Q: What does OFR2 give for VWMoMn (space group P42/mmc, No. 131)?
A: The formation energy is -0.07 eV atom⁻¹.

Q: What does AM05 give for UNiSn2 (space group P4/nmm) (remark: not the ground state; doubtful: it includes the strain energy of another functional's geometry)?
A: The formation energy is -0.12 eV atom⁻¹.

Task: estimate the GGA-PBEsol result for CrRu5Si4 (space group P4/mmm) (remark: not the ground state).
Answer: formation energy -0.55 eV atom⁻¹

Task: estimate the HSE06 result for Co5Al3 (space group P3m1, No. 156) (remark: doubtful).
Answer: formation energy -0.15 eV atom⁻¹

Task: estimate the revTPSS result for Na6CdSn2 (space group C2/m, No. 12) (remark: doubtful: it includes the strain energy of another functional's geometry).
Answer: formation energy -0.18 eV atom⁻¹

Task: estimate the GGA-PBEsol result for TiNbF6 (space group Fm-3m, No. 225) (remark: doubtful: a missing or small moment may come from starting with too little spin, or none).
Answer: formation energy -2.98 eV atom⁻¹

Q: What does MACE-MPA-0 (machine-learned potential) give for LuFeSi (space group P4/nmm, No. 129)?
A: The formation energy is -0.67 eV atom⁻¹.

Task: estimate the HSE06 result for Ca2LaPt2PdGe3 (space group Amm2).
Answer: formation energy -0.90 eV atom⁻¹

Task: estimate the MACE-MPA-0 (machine-learned potential) result for MnNi5 (space group C2/m, No. 12).
Answer: formation energy -0.04 eV atom⁻¹

Task: estimate the r²SCAN result for Tl2Sc2As2O (space group I4/mmm, No. 139) (remark: doubtful: it includes the strain energy of another functional's geometry).
Answer: formation energy -1.38 eV atom⁻¹

Q: What does r²SCAN give for MnAg5Al (space group P4/mmm, No. 123)?
A: The formation energy is 0.09 eV atom⁻¹.

Q: What does OFR2 give for W2Nb2CN (space group P3m1, No. 156)?
A: The formation energy is -0.40 eV atom⁻¹.

Task: estimate the AM05 result for Cd4S2SeTe (space group R3m, No. 160) (remark: doubtful: it includes the strain energy of another functional's geometry).
Answer: formation energy -0.44 eV atom⁻¹

Task: estimate the MACE-MPA-0 (machine-learned potential) result for Mn4FeRu3Ni4Al4 (space group P-43m, No. 215).
Answer: formation energy -0.36 eV atom⁻¹

When ScP (Fm-3m) is measured, the formation enthalpy is -343 kJ/mol (298 K, Knudsen effusion at 1767-2209 K).
Task: estimate the GGA-PBEsol result for scandium phosphide (space group P63/mmc, No. 194) (starting prototype: wurtzite).
Answer: formation energy -1.29 eV atom⁻¹

Task: estimate the optB88-vdW result for Ru5RhPt2 (space group P3m1, No. 156) (remark: doubtful: it includes the strain energy of another functional's geometry).
Answer: formation energy 0.01 eV atom⁻¹

Task: estimate the r²SCAN result for CrAu3 (space group I4/mmm, No. 139).
Answer: formation energy -0.08 eV atom⁻¹

Task: estimate the HSE06 result for ordered Cs1.5Na1.5P (space group P3m1, No. 156).
Answer: formation energy -0.24 eV atom⁻¹

Q: What does rev-vdW-DF2 give for Hf2ZrNbS8 (space group P3m1, No. 156)?
A: The formation energy is -1.56 eV atom⁻¹.

Q: What does HSE06 give for Be2Zn5S7 (space group R3m)?
A: The formation energy is -0.99 eV atom⁻¹.

Task: estimate the SevenNet-0 (machine-learned potential) result for Ba2Sc2O5 (space group P4/mmm, No. 123).
Answer: formation energy -3.16 eV atom⁻¹

Q: What does MS1 give for Ni9ZnSn2 (space group P4/mmm, No. 123) (remark: doubtful: it includes the strain energy of another functional's geometry)?
A: The formation energy is -0.16 eV atom⁻¹.

Q: What does TM give for Mo3Ru3AgAl (space group Pmm2)?
A: The formation energy is 0.18 eV atom⁻¹.

Task: estimate the TM result for Ga2SSe2 (space group P-3m1, No. 164) (remark: doubtful: it includes the strain energy of another functional's geometry).
Answer: formation energy -0.51 eV atom⁻¹

Q: What does r²SCAN give for K2HgSnS2Te2 (space group Fmm2, No. 42)?
A: The formation energy is -0.65 eV atom⁻¹.

Q: What does r²SCAN give for MgCdCu3Ga (space group P63mc)?
A: The formation energy is -0.17 eV atom⁻¹.

Task: estimate the PET-OMat-S (machine-learned potential) result for Ti3NbCu2 (space group P4/mmm, No. 123).
Answer: formation energy -0.03 eV atom⁻¹

Q: What does SCAN+rVV10 give for scandium disilicide (space group C2/m, No. 12) (remark: doubtful: it includes the strain energy of another functional's geometry)?
A: The formation energy is -0.24 eV atom⁻¹.

Task: estimate the TM result for MnOs6Ga6 (space group Immm) (remark: doubtful: it includes the strain energy of another functional's geometry).
Answer: formation energy 0.25 eV atom⁻¹

Q: What does GGA-PBEsol give for Cs2BaF4 (space group I4/mmm, No. 139)?
A: The formation energy is -3.12 eV atom⁻¹.

Q: What does LDA give for ordered Ga0.4Al0.6N (space group C2/m, No. 12) (remark: doubtful: it includes the strain energy of another functional's geometry)?
A: The formation energy is -1.29 eV atom⁻¹.

Q: What does LDA give for SrCaHf2O6 (space group P4/mmm, No. 123) (remark: doubtful: it includes the strain energy of another functional's geometry)?
A: The formation energy is -3.78 eV atom⁻¹.